formula & space group & case & theory & result & experiment \\
\hline
TiTaAl6 & Cmmm & +1.5% biaxial strain in the (001) plane & DFT-LDA & density of states N(E) averaged over approximately E$_F$ ± 0.2 eV 0.293 states/eV per atom; energy relative to the unstrained structure 6.729 meV/atom; average in-plane stress (tensile positive) 4.757 GPa & - \\
elemental selenium & P3$_1$21 & +2% biaxial strain parallel to (0001) & r2SCAN+D3(BJ) & calculated electronic band gap 1.23 eV & unstrained Se (hexagonal, P3121): band gap 1.74 eV (300 K) \\
VBGe$_2$ & R3m & - & DFT (PBEsol) & cell length a 3.086 Å; cell parameter along the c axis 19.93 Å; density 6.276 g cm⁻³; average nearest-neighbour interatomic distance 2.274 Å & - \\
HfZrSi2Se8 & C222 & - & r2SCAN meta-GGA & ΔE$_f$ -0.70 eV atom⁻¹ & - \\
MgZn3Te4 & Pm & - & DFT (PBEsol) & harmonic average of the effective mass of holes over crystal directions 0.258 m₀ & - \\
In2SeS & P-6m2 & - & PBE+D3(BJ) & conduction-band effective mass 0.10 m₀ & - \\
TiO2 & Pnma & - & DFT (PBE) & cell length a 5.974 Å; b 3.772 Å; cell parameter along the c axis 9.076 Å; density 2.594 g cm⁻³; average nearest-neighbour interatomic distance 1.843 Å; shortest distance between titanium and a neighbouring atom 1.787 Å & TiO2 (phase not stated): density 4.2 g/cm³ (300 K) \\
Zn$_2$CoTi & Fm$\bar{3}$m & at the lattice parameters of TiPdZn$_2$ & DFT (PBE) & density of states N(E) averaged over approximately E$_F$ ± 0.2 eV 0.681 states/eV per atom; average band velocity magnitude at E$_F$ 3.020 10⁵ m/s; highest spin magnetic moment among all atomic sites 0.000 μ_B & - \\
cubic potassium chlorostannate & - & +2.25% biaxial strain parallel to (001) & HSE06 hybrid DFT & calculated smallest valence-to-conduction band gap at the same k-point 3.760 eV & - \\
lead monoselenide & Cmcm & - & rev-vdW-DF2 & calculated smallest valence-to-conduction band gap at the same k-point 0.736 eV & PbSe (rocksalt, Fm-3m): smallest direct gap 0.29 eV (300 K) \\
AgLa$_3$ & P6$_3$/mmc & at 3 GPa & DFT (PBEsol) & relative volume change -5.957 % & - \\
CoTa$_2$ & I4/mcm & - & SevenNet-l3i5 (machine-learned potential) & cell volume per atom 15.6 A^3/atom & volume 15.49 Å³/atom (diffraction) \\
WSSe & P$\bar{3}$m1 & - & GFN1-xTB (tight binding) & harmonic average of the effective mass of holes over crystal directions 0.726 m₀ & - \\
CdHg$_2$Te$_3$ & P3m1 & - & PBE+D3(BJ) & cell volume per atom 34.8 A^3/atom & - \\
Ta & Im-3m & +1.5% biaxial strain in the (001) plane & EAM (force field) & energy relative to the unstrained structure 5.763 meV/atom; average in-plane stress (tensile positive) 3.422 GPa & - \\
CdPdHf$_4$ & C2/m & - & DFT (PBE) & density of states N(E) averaged over approximately E$_F$ ± 0.2 eV 0.515 states/eV per atom & - \\